Q: What does r2SCAN+D3(BJ) give for a Li dopant on a Mg site (Li(Mg)) (site 3 of 3) in Mg2Pt3Al intermetallic (#65) (1 in 12)?
A: The density of electronic states g(E) within roughly 0.4 eV on either side of the Fermi level is 0.205 states/eV per atom.

Q: What does HISS give for a neutral Nb vacancy (5-fold site) in Hf2Nb2CN2 (Imm2) (35-atom cell)?
A: The density of electronic states g(E) within roughly 0.4 eV on either side of the Fermi level is 0.327 states/eV per atom.

Task: estimate the GW (G0W0 from r2SCAN) result for a 2D slab of WSTe (#160) (1 layer).
Answer: calculated minimum direct band gap 2.541 eV

Q: What does mBEEF give for the (10-10) surface of MgPt2Ga intermetallic (#194) (11.0 Å film) (remark: doubtful: it includes the strain energy of another functional's geometry)?
A: The surface energy per unit area is 1.65 J m-2.

Task: estimate the SevenNet-l3i5 (machine-learned potential) result for neutral Ta on the Zn site (Ta(Zn)) (next to 12 Zn) in TaZn7 intermetallic (#225) (32-atom cell, Ta-rich).
Answer: defect formation energy -0.14 eV

Task: estimate the PBEsol result for the (001) surface of MoNi2 intermetallic (#139) (21.5 Å film).
Answer: surface energy per unit area 2.48 J m-2

Task: estimate the optB86b-vdW result for a P dopant on a N site (P(N)) (site 1 of 2) in Zr3CN2 (#187) (1 in 12) (remark: doubtful: it includes the strain energy of another functional's geometry).
Answer: substitution energy 3.02 eV

Task: estimate the PBEsol result for neutral Ni on the Br site (Ni(Br)) in francium nickel bromide (FrNiBr3) (#194) (30-atom cell, from the pure elements).
Answer: defect formation energy 4.26 eV

Q: What does LDA give for a P dopant on a C site (P(C)) (site 1 of 8) in NbSi3C4 (#6) (1 in 16)?
A: The density of electronic states g(E) within roughly 0.4 eV on either side of the Fermi level is 0.213 states/eV per atom.

Q: What does revPBE0 give for a Zn dopant on an Al site (Zn(Al)) (site 2 of 5) in GaAl5As4Sb2 (#156) (1 in 20)?
A: The calculated energy gap between occupied and unoccupied states is 0.000 eV.

Task: estimate the HSE06 result for Na substituting for Sr in SrV2O5 (P21/m) (1 in 4).
Answer: calculated energy gap between occupied and unoccupied states 0.000 eV

Q: What does HSE12s give for the (110) surface of Cs2SeCl6 (cesium hexachloroselenate) (#225) (10.9 Å film)?
A: The calculated energy band gap is 3.56 eV.

Task: estimate the HSE06 result for NbCrPt14 intermetallic (#2) (remark: doubtful: it includes the strain energy of another functional's geometry).
Answer: ΔHf -0.33 eV/atom

Task: estimate the PET-OMat-S (machine-learned potential) result for Au3Ag3Ga (P63/m) (remark: without LO-TO splitting).
Answer: highest Γ-point phonon frequency 149 cm⁻¹

Q: What does rMS-RPBEl give for neutral Ti on the Ta site (Ti(Ta)) (site 1 of 2) in titanium tantalum carbide (TiTaC) (#160) (24-atom cell, from the pure elements) (remark: doubtful: it includes the strain energy of another functional's geometry)?
A: The defect formation energy is -0.33 eV.

Q: What does SevenNet-l3i5 (machine-learned potential) give for cesium magnesium chromium hydride (Cs2MgCrH6) (#164)?
A: The V/N is 17.9 A^3/atom.

Task: estimate the BEEF-vdW result for the (10-10) surface of CuIn (P6/mmm) (6.1 Å film).
Answer: WF 4.24 eV

Task: estimate the TASK result for a 2D slab of ZrSe2 (zirconium diselenide) (#166) (1 layer).
Answer: E_vac − E_VBM 6.07 eV
Experimentally, ZrSe2 (P-3m1) has an ionisation energy of 6.12 eV (single crystal, (001) face, photoemission).

Q: What does MACE-MPA-0 (machine-learned potential) give for the (110) surface of TiVO4 (Pmma) (7.9 Å film)?
A: The surface energy per unit area is 0.89 J m-2.

Q: What does HSE06 give for a neutral Pd-on-Si antisite in Ti8PdSi2Sb4 (C2) (30-atom cell)?
A: The density of electronic states g(E) within roughly 0.4 eV on either side of the Fermi level is 0.602 states/eV per atom.

Task: estimate the r²SCAN result for the (001) surface of Au5Zn2Al2 (C2/m) (10.4 Å film).
Answer: surface energy per unit area 0.67 J m-2

Task: estimate the HSE06 result for a Ga dopant on a Sn site (Ga(Sn)) in a sheet of indium tin telluride (InSnTe) (1 in 8) (remark: doubtful).
Answer: total spin magnetic moment of the cell 0.000 μB and maximum atom-resolved spin moment 0.000 μB

Q: What does SCAN give for a neutral S-site vacancy (V(S)) in Cs4SSe (#166) (24-atom cell, from the pure elements) (remark: doubtful: it includes the strain energy of another functional's geometry)?
A: The defect formation energy is 4.19 eV.

Q: What does AM05 give for Mg14YMn intermetallic (#187)?
A: The density of electronic states g(E) within roughly 0.4 eV on either side of the Fermi level is 0.583 states/eV per atom, the spin polarization P close to the Fermi level is -16.04 % and the maximum atom-resolved spin moment is 3.795 μB.

Task: estimate the optPBE-vdW result for the (0001) surface of TaSn2 intermetallic (#180) (12.3 Å film).
Answer: density of electronic states g(E) within roughly 0.2 eV on either side of the Fermi level 0.900 states/eV per atom

Q: What does PBEsol give for tin indium gold sulfide (Sn2In3AuS8) (#160)?
A: The density of electronic states g(E) within roughly 0.4 eV on either side of the Fermi level is 0.149 states/eV per atom.

Task: estimate the SCAN+rVV10 result for the (110) surface of NbW4 intermetallic (#12) (4.2 Å film) (remark: doubtful: it includes the strain energy of another functional's geometry).
Answer: surface energy per unit area 3.76 J m-2

Task: estimate the r²SCAN result for the (10-10) surface of calcium palladium antimonide (Ca2Pd6Sb3) (#189) (19.7 Å film).
Answer: surface energy per unit area 0.72 J m-2

Task: estimate the r²SCAN result for a Ti dopant on a vanadium site (Ti(V)) in vanadium cobalt arsenide (VCoAs) (#62) (1 in 8) (remark: doubtful).
Answer: density of electronic states g(E) within roughly 0.4 eV on either side of the Fermi level 0.564 states/eV per atom, spin polarization P close to the Fermi level 28.98 %, total spin magnetic moment of the cell 6.865 μB and maximum atom-resolved spin moment 1.576 μB

Task: estimate the HSE12 result for a neutral Y-site vacancy (V(Y)) in Mg3Y3AgZn2 intermetallic (#157) (27-atom cell).
Answer: density of electronic states g(E) within roughly 0.4 eV on either side of the Fermi level 0.555 states/eV per atom

Q: What does PET-OMat-S (machine-learned potential) give for Ti substituting for Sc (site 2 of 3) in B-type Sc2O3 (C2/m) (1 in 18)?
A: The substitution energy is 1.38 eV.

Task: estimate the LDA result for K substituting for Ba in BaOsF6 (R-3m) (1 in 4).
Answer: total spin magnetic moment of the cell 9 μB and maximum atom-resolved spin moment 1.706 μB